Computed values

In the lab, NaAlTe2 (I4/mcm) shows a = 8.31 Å.
Q: What does PBEsol give for NaAlTe2 [I4/mcm]?
A: The a-axis lattice constant is 8.108 angstrom, the c-axis length is 6.778 angstrom, the ρ is 4.549 g/cm^3, the mean NN distance is 2.833 angstrom, the shortest center-to-vertex distance in the Te coordination polyhedron is 2.647 angstrom and the distance from Te to its farthest first-shell neighbor is 2.647 angstrom.

Q: What does r2SCAN give for K5AgS3 [P-62m] (biaxially strained by -1.5% in the (0001) plane)?
A: The computed electronic band gap is 1.54 eV.

Measurements on K2CaC2O6 (R-3m) find a volume of 13.83 Å³/atom (diffraction).
Q: What does PBEsol give for bütschliite K2CaC2O6?
A: The volume is 13.7 Å³ per atom.

Q: What does PBE give for a two-dimensional (2D) nanosheet of SnCuO2 (remark: doubtful)?
A: The E_vac − EF is 5.10 eV.

Task: estimate the LDA result for Ga3P2As [Cc] (biaxially strained by -3% in the (001) plane, cell otherwise fixed).
Answer: hole conductivity effective mass (directional harmonic mean) 0.182 m_e

Task: estimate the TPSS result for barium iron tantalate [Fm-3m].
Answer: magnetization M 0.17 μ_B/atom

Q: What does PBEsol give for Ga2Al5As7 [C2] (-1.5% biaxial strain in the (100) plane)?
A: The distance from Ga to its farthest first-shell neighbor is 2.458 angstrom and the strain perpendicular to the (100) plane is 1.374 %.

Q: What does vdW-DF give for ZrWAg2S4 [P3m1] (at 1.5 GPa)?
A: The volume is 19.9 Å³ per atom.